With DFT-PBEsol, we obtain for ScYN2 [P4/mmm] (on the lattice of GdYN2) a computed Eg (direct) of 0.163 eV.
Calculations on monoclinic tungsten diphosphide (uniaxial strain ε = +1% along [001]) with DFT-PBEsol yield a computed energy band gap of 0.00 eV. Experimentally, unstrained WP2 (Cmc21) has a band gap of 0 eV (a metal, no gap).